Computed values

formula	space group	system	theory	remark	average volume per atom [Å³/atom]	measured
Ta8N	P42/mnm	-	HISS	-	16.6	-
Sn2MgO3	Pmn21	-	PET-OMAD-S (machine-learned potential)	-	18.7	-
NaAs3O4I2	Amm2	at 4 GPa	DFT-HSE06	-	16.3	-
CdCuZn2O4	P2/m	-	MACE-MPA-0 (machine-learned potential)	-	11.1	-
CoPdAu2Sn4	C2/m	-2.4% biaxial strain in the (100) plane	DFT-r2SCAN	-	19.8	-
Eu3SnZnTe5	R3m	-	DFT-r2SCAN	-	32.4	-
Nb4Mo	R-3m	-	DFT-r2SCAN	-	17.4	-
AgTlBr2Cl2	Cm	-	HSE06+D3	-	28.2	-
Fe4Ga3Ge	P4/mmm	-	DFT-HSE06	doubtful: it relaxed to a cell whose proportions differ from the given one's by over 8%	12.8	-
Hf2Ni2Au	P4/mbm	-	DFT-PBEsol	-	15.6	-
VW4Ge3	I4/mcm	-	DFT-PBEsol	-	14.6	-
red lead (Pb3O4)	-	-3.6% uniaxial strain along [110]	DFT-PBEsol	-	18.2	unstrained Pb3O4 (P42/mbc): volume = 18.20 Å³/atom (293 K, diffraction)
CoRhAs2	P-3m1	-	DFT-PBEsol	-	14.5	-
SnZrO3	Amm2	+1% biaxial strain in the (010) plane	DFT-PBEsol	-	14.5	-
silver tetrachloroaurate (AgAuCl4)	C2/m	+4.5% uniaxial strain along [001]	rev-vdW-DF2	-	26.8	unstrained AgAuCl4 (C2/c): volume = 24.88 Å³/atom (diffraction)
FeMnO3	P21/m	at 4 GPa	DFT-r2SCAN	-	10.0	-